Simulation summary

As measured, HgTe (F-43m) at ambient pressure has a volume of 33.85 Å³/atom (diffraction).
Task: estimate the PW91 result for cinnabar mercury telluride (at p = 2 GPa).
Answer: volume per atom 28.5 Å³/atom

Experimentally, CuZn2GaS4 (I-42m) has a volume of 19.03 Å³/atom (299 K, diffraction).
Q: What does PET-MAD-S 1.6+D3(BJ) (machine-learned potential) give for stannite-type CuZn2GaS4?
A: The volume per atom is 18.8 Å³/atom.

Experiment gives HfH2 (I4/mmm) a volume of 8.79 Å³/atom (diffraction).
Q: What does r²SCAN give for epsilon-hafnium dihydride in I4/mmm, tetragonal?
A: The volume per atom is 8.6 Å³/atom.

Experimentally, Sn (I41/amd) has a volume of 27.06 Å³/atom (298 K, diffraction).
Q: What does GGA-PBE give for Sn in Fm-3m?
A: The volume per atom is 28.1 Å³/atom.

Q: What does MACE-MPA-0 (machine-learned potential) give for monoclinic BaLaBiH8 in C2, monoclinic?
A: The volume per atom is 14.4 Å³/atom.

Task: estimate the LAK result for CdSiNSb in P3m1 (at 1.5 GPa).
Answer: volume per atom 21.7 Å³/atom

Q: What does PET-MAD-S 1.6 (machine-learned potential) give for In3BP2As2 in Cm?
A: The volume per atom is 22.8 Å³/atom.

In the lab, ZrO2 (Fm-3m) shows a volume of 10.99 Å³/atom (diffraction).
Task: estimate the LDA result for cubic zirconia in Fm-3m, cubic.
Answer: volume per atom 10.6 Å³/atom

Task: estimate the r²SCAN+rVV10 result for ScGeSbTe4 in R3m (-1% biaxial strain in the (0001) plane).
Answer: volume per atom 29.8 Å³/atom

Task: estimate the rev-vdW-DF2 result for monoclinic Zn3GeO4 in Cm, monoclinic.
Answer: volume per atom 13.1 Å³/atom

In experiments on PdMn (P4/mmm), the volume is 14.84 Å³/atom (diffraction).
Task: estimate the PET-OMat-S (machine-learned potential) result for PdMn in P-3m1.
Answer: volume per atom 13.0 Å³/atom

Task: estimate the GGA-PBE result for rhombohedral Ga2AlInO6 in R3, rhombohedral (-3% (0001) biaxial strain).
Answer: volume per atom 10.0 Å³/atom